Computed values

Hg2Pb3S8Zn3 (P3m1) was studied in HSE06 hybrid DFT, where its volumetric mass density equals 5.775 g/cm3, its average nearest-neighbor distance equals 2.512 Å, its unit cell dimension a equals 4.037 Å, its c-axis length equals 30.06 Å and its ⟨d⟩ from the Pb site to its 4 NNs equals 2.849 Å.
CGe4SiSn4 (P1) was studied in DFT (PBEsol), where its volume equals 23.7 Å^3/atom.
Ga4GePb4S12 (P-42_1c) (biaxial ε∥ = +2.4%, (001) plane) was studied in DFT (PBEsol), where its calculated minimum direct energy gap equals 2.252 eV. Measurements on unstrained Ga4GePb4S12 (P-421c) find a band gap of 2.35 eV (optical spectrum).
AsMoO2Sr (P4/mmm) was studied in HSE06 hybrid DFT (remark: doubtful: it includes the strain energy of another functional's geometry), where its formation energy per atom equals -1.36 eV atom⁻¹.